Computed values

LDA run on CuHfInPd in No. 216 finished: average volume per atom = 16.0 Å³/atom
r2SCAN run on Cd3Hg2O6Zn in No. 15 finished: average volume per atom = 14.6 Å³/atom
PBEsol run on Ba7Bi3N2 in No. 139 finished: formation energy per atom = -0.86 eV atom⁻¹
r2SCAN run on cabriite (CuPd2Sn) finished: lattice constant a = 3.965 Å, length of lattice vector b = 7.872 Å, unit-cell parameter c = 7.922 Å, mass per unit volume = 10.61 g cm⁻³, ⟨d_NN⟩ = 2.746 Å [measured: a = 3.94 Å (X-ray powder diffraction, on the paper's own axes), density 11.1 g/cm³ (cabriite, directly measured, natural mineral)]
PBEsol run on Hf3Si2 in No. 127 finished: K_0 = 152 GPa
r2SCAN run on CGeSi6 in No. 38, +1.5% strain applied along the [001] axis finished: DOS near E_F (about ±0.2 eV) = 0.059 states/eV per atom, E_strain = 1.811 meV per atom, uniaxial stress (+ tensile, − compressive) = 2.222 GPa
HSE06+D3(BJ) run on BiS2Sb3Se2Te2 in No. 8 (remark: doubtful: the gap is so narrow that the bands may be crossed or inverted) finished: computed smallest direct gap = 0.141 eV
HISS run on Au3Co4CuNi2Pt6 in No. 1 finished: computed band gap E_g = 0.00 eV